{"formula": "β-pyrochlore CsOs2O6", "xc": "BEEF-vdW", "volume per atom [Å^3/atom]": 15.1}
{"formula": "Ba2In2Se5", "sg": "Pbca", "measured": "a = 12.225, b = 13.657, c = 13.182 Å (diffraction, on the paper's own axes)", "xc": "AM05", "lattice parameter a [Å]": 12.320, "length of lattice vector b [Å]": 13.653, "c [Å]": 13.226}
{"formula": "Sr2InNbO6", "sg": "P21/c", "xc": "B3LYP", "formation energy from the elements [eV/atom]": -2.85}
{"formula": "YB4", "sg": "P4/mbm", "measured": "formation enthalpy -261.7 kJ/mol (UB4 type, 298 K, reaction calorimetry with Pt)", "xc": "PET-OMat (a learned potential that was trained on PBE), at its own relaxed structure and not DFT's", "formation energy from the elements [eV/atom]": -0.59}
{"formula": "rock-salt RbF", "sg": "Fm-3m", "measured": "zone-centre TO phonon 156 cm⁻¹ (infrared reflectivity oscillator fit)", "xc": "RPBE", "zone-center TO phonon frequency [cm^-1]": 108}
{"formula": "kagome-staircase Ni3V2O8", "xc": "revPBE", "shear modulus (isotropic average) [GPa]": 59.3, "orientation-averaged Young's modulus [GPa]": 153, "ν_iso": 0.287, "second-order elastic constant C11 [GPa]": 186, "second-order elastic constant C12 [GPa]": 75.1, "second-order elastic constant C13 [GPa]": 81.1}
{"formula": "filled skutterudite LaFe4Sb12", "xc": "BLYP", "formation energy from the elements [eV/atom]": -0.06}
{"formula": "hexagonal Ti5Si3", "xc": "HSE06", "spin magnetic moment of Ti [μB]": 0.00}